First-principles data

Q: What does HSE06 give for MgZrO3 in R-3?
A: The calculated band gap is 6.3 eV.

Q: What does r2SCAN give for a neutral Ge vacancy defect (VGe) in Pd5InGe in P4/mmm (28-atom supercell, referenced to the pure elements)?
A: The E_f is 3.5 eV.

Measurements on Cu2MnGeS4 (Pmn21) find an ordered moment of 4.3 μB (for Mn, neutron diffraction).
Task: estimate the LDA result for Cu2MnGeS4 in Pmn21.
Answer: largest atomic spin magnetic moment 3.995 μ_B

Q: What does optB88-vdW give for a Na dopant on a Zr site (NaZr) in B33 ZrAl (1 out of 12) (remark: doubtful: it includes the strain energy of another functional's geometry)?
A: The substitution energy E_sub is 2.2 eV.

Task: estimate the BEEF-vdW result for a neutral Ni vacancy (next to 4 Ni and 8 Pt) in NiPt in C2/m (32-atom cell, Ni-rich) (remark: doubtful: it includes the strain energy of another functional's geometry).
Answer: E_f 1.1 eV

Task: estimate the r2SCAN result for a Te dopant on a P site (TeP) (site 1 of 3) in Zr2Co12P7 in P-6 (1 out of 14).
Answer: density of electronic states g(E) within roughly 0.4 eV on either side of the Fermi level 0.435 states/eV per atom, net μ_spin per cell 14.72 μ_B and largest atomic spin magnetic moment 1.196 μ_B

Q: What does MACE-MPA-0 (machine-learned potential) give for a Co dopant on a Ru site (CoRu) in YRuIn3 in Pm-3m (1 out of 6)?
A: The substitution energy E_sub is 0.5 eV.

Task: estimate the r²SCAN+rVV10 result for Rb2LiCrBr6 in P-3m1.
Answer: volume 29 Å³ per atom